Calculated properties

r2SCAN run on NbS [P-6m2] finished: mean atomic volume = 15.6 Å³/atom [expt.: volume 15.55 Å³/atom (diffraction)]
LDA run on tetragonal CsO2 [I4/mmm], -1.2% biaxial strain in the (001) plane finished: mean atomic volume = 20.4 Å³/atom [expt.: unstrained CsO2 (I4/mmm): volume 24.55 Å³/atom (diffraction)]